compound; symmetry; theory; remark; net spin moment [μ_B/atom]; measured
Sm2Mn3Sb4S12; C2/m, no. 12; r2SCAN+D3; "D3 may have made this false; in its own antiferromagnetic order; 4f moments left out"; 0.00; -
wolframite nickel(II) tungstate; -; AM05; in its own antiferromagnetic order; 0.00; -
monoclinic molybdenum(IV) oxide; -; B3LYP; in its own antiferromagnetic order; 0.00; -
orthorhombic samarium orthochromite; -; optB88-vdW; "in its own antiferromagnetic order; 4f moments left out"; 0.00; -
η-carbide-type Ti4Ni2O; -; rVV10; -; 0.12; -
orthorhombic tungsten telluride; -; vdW-DF-cx; -; 0.00; -
MgZn2-type ScFe2; -; vdW-DF2; -; 0.91; net moment 0.967 μB/atom (at 4.2 K, by magnetometry)
Sr3Cr2O8; R-3m; revPBE; -; 0.15; Sr3Cr2O8 (monoclinic, orbitally ordered, C2/c): saturation moment per atom 0.1515 μB (single crystal, in a saturating field, 1.5 K, pulsed high-field magnetisation)